Calculated properties

Q: What does r²SCAN+rVV10 give for a neutral carbon-on-silicon antisite (3-fold site) in Si₂CGe [P3m1, trigonal] (36-atom simulation cell)?
A: The near-Fermi-level density of states (DOS, window half-width ≈ 0.4 eV) is 0.211 states/eV per atom.

Q: What does r²SCAN give for a (1 1 0)-oriented surface of zinc tin antimonide (ZnSnSb₂) [I4̄2d, tetragonal] (8.9 Å thin film)?
A: The mean nearest-neighbour (NN) spacing is 2.681 Å, the slab thickness d between the centres of the outermost atoms is 7.294 Å and the minimum interatomic distance is 2.611 Å.

When MgO (Fm-3m) is measured, the volume is 9.31 Å³/atom (296 K, diffraction).
Task: estimate the GGA-PBEsol result for magnesium oxide (MgO) [Fm3̄m, cubic].
Answer: V/N 9.4 Å3/atom

Q: What does WC give for In substituting for Pd in PdGa5 [I4/mcm] (1 in 4) (remark: doubtful)?
A: The near-Fermi-level density of states (DOS, window half-width ≈ 0.4 eV) is 0.294 states/eV per atom.

Task: estimate the LDA result for a sheet of 1T-titanium diselenide [P3̄m1, trigonal] (thickness of 2 layers).
Answer: workfunction 5.63 eV

Q: What does GGA-PBEsol give for Hf2ZrTi3C2N4 [Amm2] (remark: doubtful: the k-mesh, or the interpolation on it, may be too coarse)?
A: The near-Fermi-level density of states (DOS, window half-width ≈ 0.4 eV) is 0.314 states/eV per atom.

Measurements on bulk YTaO4 (C2/c) find a band gap of 5.0 eV (transmittance).
Q: What does GGA-PBE give for the (010) surface of M'-YTaO4 [P2/c] (10.8 Å film)?
A: The calculated minimum direct band gap is 4.223 eV.

Q: What does PBE+D3(BJ) give for BiNbTe₄ [Pmn2₁, orthorhombic]?
A: The near-Fermi-level density of states (DOS, window half-width ≈ 0.4 eV) is 0.475 states/eV per atom.